r²SCAN gives KTi12Se16 in P-1, no. 2 a maximum atomic magnetic moment μ<sub>max</sub> of 0.70 Bohr magnetons, a saturation magnetization of 0.00 T and an abs((N_↑ − N_↓)/(N_↑ + N_↓)) at E<sub>F</sub> of 0.00 %.

HSE06+D3 predicts that PbB<sub>2</sub>Se<sub>4</sub> in P2<sub>1</sub>/c has a magnetic moment per atom of 0.00 μB per atom.

r²SCAN predicts that the (0001) surface of CoRu3 in P-6m2 has a surface energy per unit area of 2.40 J/m2.

HSE gives CsCOF<sub>3</sub> in P2<sub>1</sub>/c a calculated band-gap energy of 8.01 eV.

r²SCAN predicts that a Bi<sub>4</sub>Ta<sub>2</sub>O<sub>11</sub>(101) slab in P-1 has an ionization energy of 5.89 eV.

r²SCAN gives L12 ZrRh<sub>3</sub> in Pm-3m a magnetic moment per atom of 0.00 μB per atom.

r²SCAN predicts that Ti<sub>2</sub>InN in P6<sub>3</sub>/mmc (non-spin-polarized) has an E<sub>form</sub> of -1.21 eV atom⁻¹.

r²SCAN gives a PbMgO<sub>3</sub>(01-15) slab in R-3 a surface energy per unit area of 1.15 J/m2.

diffusion Monte Carlo on cohesion (with LDA's fixed nodes, against r²SCAN+rVV10) predicts that P in C2/m has a DMC correction to E<sub>coh</sub> of -0.17 eV atom⁻¹.

r²SCAN+rVV10 gives an ErPbH(11-20) slab in P-6m2 a surface energy per unit area of 1.15 J/m2.

AFQMC on the volume (with the RPA's size correction) predicts that Mg<sub>4</sub>TiN<sub>4</sub> in P-1 has a bulk modulus K calculated with AFQMC of 130.9 GPa, a V<sub>0</sub> (AFQMC) of 11.96 Å^3/atom and an AFQMC volume correction of 0.8 %.

r²SCAN predicts that HfZrMn<sub>4</sub> in P6<sub>3</sub>mc has a density of 8.35 g/cc, a decomposition energy (negative if stable) of 3 meV per atom, an atomization energy per atom of 4.34 eV atom⁻¹ and a total DOS at the Fermi energy of 0.49 per eV per atom.

r²SCAN gives CaMg in Pm-3m a calculated band-gap energy of 0.00 eV.

HSE gives AgCdAlTe<sub>3</sub> in C222<sub>1</sub> a calculated band-gap energy of 1.87 eV.

r²SCAN+U gives BaGd2NiO5 in Immm an E<sub>form</sub> of -3.06 eV atom⁻¹.

r²SCAN+U predicts that LaMoO<sub>4</sub> in C2/c has a shear modulus of 55 GPa and an E-modulus of 144 GPa.

the RPA on formation and cohesion (on r²SCAN's orbitals) predicts that NaAlSi<sub>2</sub>O<sub>6</sub> jadeite has an atomisation energy per atom within the random phase approximation (RPA) of 5.86 eV atom⁻¹ and an E<sub>f</sub> (RPA) of -3.07 eV atom⁻¹. In experiments on it, the formation enthalpy is -3012 kJ/mol (jadeite, 298.15 K).

diffusion Monte Carlo on cohesion (with LDA's fixed nodes, against r²SCAN) predicts that Li3BN2 in P21/c has a DMC correction to E<sub>coh</sub> of -0.01 eV atom⁻¹.

HSE gives V<sub>3</sub>BO<sub>6</sub> in Pnma a HSE06 bulk modulus of 201 GPa, a modulus of rigidity from HSE06 of 105 GPa and a HSE06 Young's modulus of 269 GPa.

r²SCAN gives Sr3SbBr3 in Pm-3m a bulk modulus of 28 GPa.

r²SCAN gives the (100) surface of BaBS3 in P21/c a surface energy per unit area of 0.33 J/m2.

r²SCAN predicts that simple cubic As (non-spin-polarized) has a volume per atom of 19.8 Å^3/atom. When As (R-3m) is measured, the volume is 21.30 Å³/atom (4 K, diffraction).

r²SCAN gives Cs<sub>2</sub>RuO<sub>4</sub> in Pnma a density of 4.51 g/cc, a decomposition energy (negative if stable) of -60 meV per atom and an atomization energy per atom of 4.22 eV atom⁻¹.

HSE predicts that RbBiSe<sub>2</sub> in R-3m has a calculated minimum direct band gap of 2.12 eV and a calculated band gap including spin-orbit coupling of 1.15 eV.

r²SCAN gives Ag2Cr2O7 in P-1 a magnetic moment per atom of 0.00 μB per atom.

r²SCAN predicts that a Fe<sub>3</sub>Al<sub>2</sub>Ge(10-11) slab in P6<sub>3</sub>/mmc has a vacuum work function of 4.16 eV.

r²SCAN+rVV10 predicts that a Bi<sub>16</sub>O<sub>25</sub>(101) slab in I-42m has a surface energy per unit area of 0.42 J/m2.

r²SCAN gives DyRe<sub>2</sub>Fe<sub>10</sub> in Immm a density of 10.45 g/cc, a decomposition energy (negative if stable) of 73 meV per atom and a total DOS at the Fermi energy of 0.62 per eV per atom.

r²SCAN gives FeSi in P6/mmm a volume per atom of 12.9 Å^3/atom.

r²SCAN gives ScMoSi in Pnma a density of 5.54 g/cc, a decomposition energy (negative if stable) of -34 meV per atom, an atomization energy per atom of 5.44 eV atom⁻¹ and a total DOS at the Fermi energy of 0.50 per eV per atom.

HSE predicts that HfSnO4 in Cmmm has a calculated band-gap energy of 4.11 eV.

HSE gives AsTeBr in C2/m a calculated band-gap energy of 0.78 eV.